- SiF4 (I-43m), at 8 GPa: rVV10 atomic volume 11.6 Å³/atom [observed: SiF4 (I-43m) at ambient pressure: volume = 15.83 Å³/atom (diffraction)]
- Ag4AuSn (C2, monoclinic), uniaxially strained by -3.6% along [001]: r²SCAN atomic volume 18.1 Å³/atom
- Zn2SnSiSb4 (I-4): PBEsol atomic volume 29.0 Å³/atom
- TiSiC2 (P-4m2, tetragonal), pressurized to 6 GPa: BEEF-vdW atomic volume 11.5 Å³/atom
- FeSi (Pm-3m), -1% biaxial strain in the (111) plane: LAK atomic volume 10.2 Å³/atom
- AgInTe2 (I-42d, tetragonal), -2.4% biaxial strain parallel to (100): PBEsol atomic volume 32.5 Å³/atom [observed: unstrained AgInTe2 (I-42d): volume = 33.02 Å³/atom (diffraction)]
- WPt (Pmma, orthorhombic): r²SCAN+SOC atomic volume 15.2 Å³/atom
- TaPdZn2 (P4/mmm, tetragonal): PET-OMat-S (machine-learned potential) atomic volume 15.3 Å³/atom
- BaLaPt4 (F-43m, cubic): r²SCAN atomic volume 20.5 Å³/atom
- BaMgCu (P4/nmm): HSE12s atomic volume 31.9 Å³/atom
- AgRhSe2 (R-3m, rhombohedral): r²SCAN atomic volume 19.4 Å³/atom
- GaN: SCAN atomic volume 11.4 Å³/atom [observed: volume = 11.52 Å³/atom (diffraction)]
- Ti2SnN (R-3m): HISS atomic volume 14.4 Å³/atom
- SrCaMnSeO6 (I-4, tetragonal): vdW-DF2 (remark: not the ground state) atomic volume 12.5 Å³/atom
- pyrite-type RuSe2: r²SCAN atomic volume 17.7 Å³/atom [observed: volume = 17.41 Å³/atom (diffraction)]
- Cd2SeS (P3m1), 3 + 3 superlattice: PBEsol atomic volume 26.4 Å³/atom
- Cd3ZnTe3S (Pmm2): Stillinger-Weber (force field) atomic volume 30.0 Å³/atom
- ScBi3Se6 (R3m, rhombohedral): r²SCAN+D3(BJ) atomic volume 27.8 Å³/atom
- Ti3MnFe2 (P4/mmm), at 8 GPa: HSE06 atomic volume 12.4 Å³/atom
- B4PAsSb2 (Pmm2): PET-OMat-S (machine-learned potential) atomic volume 15.5 Å³/atom
- CaGaSiN (P4/nmm, tetragonal): r²SCAN atomic volume 16.8 Å³/atom
- La6MoO12 (R-3, rhombohedral), +1.5% biaxial strain parallel to (10-10): PBEsol atomic volume 15.9 Å³/atom
- ordered IrIn0.5Ga0.5 (P4/mmm, tetragonal): HSE06 atomic volume 15.2 Å³/atom
- As4Se2S (R-3m, rhombohedral), pressurized to 1.5 GPa: LDA atomic volume 20.2 Å³/atom
- Ta2WSiC4 (P3m1, trigonal), -0.8% biaxial strain parallel to (0001): HSEsol atomic volume 12.4 Å³/atom
- CdHgZn2Se4 (P-42m): HSE06 atomic volume 26.0 Å³/atom
- Zr3SeS5 (R3, rhombohedral), -1% biaxial strain parallel to (0001): PET-OMAD-S+D3(BJ) (machine-learned potential) atomic volume 20.5 Å³/atom
- Ga2NAs (P-4m2, tetragonal): LDA atomic volume 15.9 Å³/atom
- Co3NCl2I (Pm, monoclinic): r²SCAN+rVV10 atomic volume 18.1 Å³/atom
- YNi3ZnAl (P2/m, monoclinic): r²SCAN atomic volume 14.5 Å³/atom
- LiTiRhPb (F-43m), -0.5% uniaxial strain along [001]: MS-B86bl atomic volume 16.1 Å³/atom
- ordered Hf0.5Ti1.5SiC3 (P3m1, trigonal), +0.75% biaxial strain parallel to (0001): r²SCAN-L atomic volume 12.8 Å³/atom